Calculated properties

According to r2SCAN+U, Mo2HgAgF16 (space group P-1) has a largest atomic moment of 0.54 μB, a magnetisation of 0.00 T and a lead of parallel spins over the best other order of -1 meV per magnetic atom.
According to r2SCAN+U, CoCsO2 (space group P4/nmm) has a largest atomic moment of 2.69 μB and a magnetisation of 0.00 T. When CoCsO2 (Cmce) is measured, the ordered moment is 2.628 μB (for Co, 300 K, neutron powder diffraction).
At the r²SCAN level, CoCs4O2Te (space group I41/amd) shows a largest atomic moment of 2.20 μB, a magnetisation of 0.00 T and a lead of parallel spins over the best other order of 0.0 meV per magnetic atom.
According to GGA-PBE, MnRhGe (space group Pnma) has a largest atomic moment of 3.47 μB, a magnetisation of 0.96 T, a size of the spin polarisation at Fermi level of 25 % and a lead of parallel spins over the best other order of 31 meV per magnetic atom.
According to r²SCAN, BePd7Gd (space group F-43m) (remark: the magnetic order is undecided) has a largest atomic moment of 7.01 μB, a magnetisation of 0.59 T, a size of the spin polarisation at Fermi level of 11 % and a lead of parallel spins over the best other order of 1 meV per magnetic atom.
At the r2SCAN+U level, Cr2FeMnO8 (space group Pmma) (remark: the magnetic order is undecided) shows a largest atomic moment of 4.08 μB, a magnetisation of 0.00 T and a lead of parallel spins over the best other order of -1 meV per magnetic atom.
At the r2SCAN+U level, orthorhombic bismuth chromite shows a largest atomic moment of 2.41 μB, a magnetisation of 0.00 T and a lead of parallel spins over the best other order of -29.8 meV per magnetic atom. Experiment gives BiCrO3 (C2/c) a saturation moment per atom of 0.01 μB (in a saturating field, approximate weak net moment of antiferromagnet, below 120 K). Experiment gives BiCrO3 (C2/c) an ordered moment of 2.55 μB (for Cr, by neutron diffraction).
At the r²SCAN level, bismuth iron oxide (BiFeO3) (space group P2/c) shows a largest atomic moment of 3.46 μB, a magnetisation of 0.00 T and a lead of parallel spins over the best other order of -373 meV per magnetic atom. In experiments on BiFeO3 (R3c), the ordered moment is 3.8 μB (for Fe, approximate) and the saturation magnetisation is 0.0013 T (298 K, approximate, epitaxial film of an antiferromagnet).
At the HSE level, ReHgCl6 (space group R3) shows a largest atomic moment of 1.84 μB and a magnetisation of 0.00 T.
At the r²SCAN level, Al3Ni2Fe (space group P-3m1) shows a largest atomic moment of 1.55 μB, a magnetisation of 0.00 T, a size of the spin polarisation at Fermi level of 0.0 % and a lead of parallel spins over the best other order of -13 meV per magnetic atom.
At the r2SCAN+U+rVV10 level, Cr2KF5 (space group P4/mmm) shows a largest atomic moment of 2.89 μB, a magnetisation of 0.00 T and a lead of parallel spins over the best other order of -166 meV per magnetic atom.
At the r²SCAN level, NiCu2Li4O5 (space group Pmmm) shows a largest atomic moment of 0.57 μB, a magnetisation of 0.00 T and a lead of parallel spins over the best other order of -137 meV per magnetic atom.
According to r2SCAN+U, inverse trirutile Mn2TeO6 (space group P42/mnm) has a largest atomic moment of 3.42 μB, a magnetisation of 0.00 T and a lead of parallel spins over the best other order of -24 meV per magnetic atom.
At the r2SCAN+U level, VAgF7 (space group C2) shows a largest atomic moment of 0.48 μB and a magnetisation of 0.00 T.
At the r²SCAN level, CeLa2As3 (space group I4/mmm) (remark: the magnetic order is undecided) shows a largest atomic moment of 0.94 μB, a magnetisation of 0.06 T, a size of the spin polarisation at Fermi level of 81 % and a lead of parallel spins over the best other order of -1 meV per magnetic atom.
According to r²SCAN, GaCoMn (space group P-3m1) has a largest atomic moment of 3.54 μB, a magnetisation of 0.00 T, a size of the spin polarisation at Fermi level of 0.0 % and a lead of parallel spins over the best other order of -25 meV per magnetic atom.
At the r²SCAN level, Co5Hf (space group P63mc) shows a largest atomic moment of 1.85 μB, a magnetisation of 1.19 T, a size of the spin polarisation at Fermi level of 55 % and a lead of parallel spins over the best other order of 91 meV per magnetic atom.
At the r2SCAN+U level, Ni2O3H (space group C2/m) shows a largest atomic moment of 1.67 μB, a magnetisation of 0.22 T and a lead of parallel spins over the best other order of -65 meV per magnetic atom.
At the r²SCAN level, CsAg2F5 (space group P-1) shows a largest atomic moment of 0.48 μB and a magnetisation of 0.00 T.
According to r²SCAN, Co2MnVAs2 (space group I-42d) has a largest atomic moment of 3.71 μB, a magnetisation of 0.56 T, a size of the spin polarisation at Fermi level of 100 % and a lead of parallel spins over the best other order of 65 meV per magnetic atom.
According to r²SCAN, CrBi2Ba3O3 (space group P-6m2) has a largest atomic moment of 2.28 μB, a magnetisation of 0.00 T, a size of the spin polarisation at Fermi level of 0.0 % and a lead of parallel spins over the best other order of -192 meV per magnetic atom.
According to r²SCAN, PtGd (space group Pnma) has a largest atomic moment of 7.08 μB, a magnetisation of 1.88 T, a size of the spin polarisation at Fermi level of 9 % and a lead of parallel spins over the best other order of 4 meV per magnetic atom. Experiment gives it a saturation moment per atom of 3.35 μB (polycrystal, 4.2 K, spontaneous magnetization).
According to r²SCAN, NiCeGeN (space group P4/nmm) has a largest atomic moment of 0.75 μB, a magnetisation of 0.00 T, a size of the spin polarisation at Fermi level of 0.0 % and a lead of parallel spins over the best other order of -15 meV per magnetic atom.
At the r2SCAN+rVV10 level, MnLiTe2 (space group P3m1) (remark: the magnetic order is undecided) shows a largest atomic moment of 4.19 μB, a magnetisation of 0.41 T, a size of the spin polarisation at Fermi level of 44 % and a lead of parallel spins over the best other order of 0.0 meV per magnetic atom.
According to r²SCAN, NbTaTi (space group Fmm2) has a largest atomic moment of 0.58 μB, a magnetisation of 0.00 T, a size of the spin polarisation at Fermi level of 0.0 % and a lead of parallel spins over the best other order of -5 meV per magnetic atom.
According to PBE+U, SnMnF4 (space group I41md) has a largest atomic moment of 4.29 μB, a magnetisation of 0.00 T and a lead of parallel spins over the best other order of -7 meV per magnetic atom.
At the GGA-PBE level, VAlBeO4 (space group C2/m) shows a largest atomic moment of 1.44 μB, a magnetisation of 0.00 T, a size of the spin polarisation at Fermi level of 0.0 % and a lead of parallel spins over the best other order of -2 meV per magnetic atom.
According to GGA-PBE, delafossite copper(I) chromite has a largest atomic moment of 2.33 μB, a magnetisation of 0.00 T and a lead of parallel spins over the best other order of -40 meV per magnetic atom. Experiment gives CuCrO2 (R-3m) an ordered moment of 2.8 μB (single crystal, for Cr, 5 K, neutron diffraction).
According to r2SCAN+U, Mg2VO3 (space group C2/m) has a largest atomic moment of 2.19 μB, a magnetisation of 0.00 T and a lead of parallel spins over the best other order of -197 meV per magnetic atom.
According to GGA-PBE, yttrium monohydride (YH) (space group P-3m1) has a largest atomic moment of 0.38 μB, a magnetisation of 0.00 T, a size of the spin polarisation at Fermi level of 0.0 % and a lead of parallel spins over the best other order of -2.6 meV per magnetic atom.
At the r2SCAN+U+rVV10 level, RuMnBr6 (space group P312) shows a largest atomic moment of 4.44 μB, a magnetisation of 0.16 T and a lead of parallel spins over the best other order of -42 meV per magnetic atom.
According to r²SCAN, WLiF5 (space group P4/n) has a largest atomic moment of 0.87 μB, a magnetisation of 0.00 T and a lead of parallel spins over the best other order of -80 meV per magnetic atom.